Simulation summary

## YO2 [C2/m]
HISS results
computed band gap: 6.6 eV

## AgPt3Sr2Ge4 [C222], point defect In_Ge (site 3 of 3), substitution level 1/12
DFT (r2SCAN) results
density of states within about 0.4 eV of the Fermi level: 0.419 states/eV per atom

## MgCd3S3Se [Pm]
DFT (PBEsol) results
computed widest gap near the Fermi level: 1.199 eV
computed gap between filled and empty levels: 1.199 eV

## Fe12Sc [I4/mmm]
DFT (PBEsol) results
lattice constant a: 8.086 Å
lattice constant c: 4.600 Å

## Pb3SrTe4 [Cmmm]
hybrid DFT (HSE06) results
computed widest gap near the Fermi level: 1.446 eV
computed gap between filled and empty levels: 1.446 eV

## AlFe [Imma]
hybrid DFT (HSE06) results
computed band gap: 0.0 eV
lab value: AlFe (Pm-3m): band gap = 0 eV (metallic, no gap)

## (010)-oriented InMgLiO3 surface [Imm2], 8.6 Å slab
hybrid DFT (HSE06) results
computed band gap: 3.7 eV

## Cu2HgGeTe2S2 [Fmm2]
optB88-vdW results
reflectance at 589 nm: 32.50 %
refractive index at 589 nm: 3.028
extinction coefficient at 589 nm: 1.311
refractive index at 193 nm: 1.692
extinction coefficient at 193 nm: 1.932

## Ta3TiV6Cu2 [R3m]
hybrid DFT (HSE06) results
volume: 14 Å³ per atom

## GaAgO2 [Pna21], point defect Cd_Ga, substitution level 1/8
r²SCAN+D3(BJ)-ATM results
net spin moment of the cell: 1 μB
largest spin moment on one atom: 0.138 μB

## Ni2Fe [I4/mmm]
WC results
remark: doubtful: it includes the strain energy of another functional's geometry
energy of formation: -0.1 eV per atom

## GaInPd2 [P4/mmm]
vdW-DF-cx results
density of states within about 0.2 eV of the Fermi level: 0.385 states/eV per atom
mean Fermi velocity: 7.741 10⁵ m/s

## SnSrBaS4 [P21/m]
hybrid DFT (HSE06) results
lattice constant a: 7.082 Å
lattice constant b: 6.991 Å
lattice constant c: 8.561 Å
density: 3.880 g/cm³
mean distance to the nearest neighbour: 2.569 Å
β of the conventional cell: 107.6 °

## HgCdCa2Ge2 [P-4m2]
DFT (r2SCAN) results
density of states within about 0.4 eV of the Fermi level: 0.232 states/eV per atom
energy of mixing from CaHgGe and CaCdGe in the P4/nmm structure: -4.453 meV/atom

## Al12Si [Im-3], (001) surface, 7.6 Å film
hybrid DFT (HSE06) results
remark: doubtful
density of states within about 0.2 eV of the Fermi level: 0.329 states/eV per atom

## Al3Zn2 [P-3m1], point defect Ga_Al (next to 6 Al and 6 Zn), substitution level 1/21
DFT (r2SCAN) results
density of states within about 0.4 eV of the Fermi level: 0.327 states/eV per atom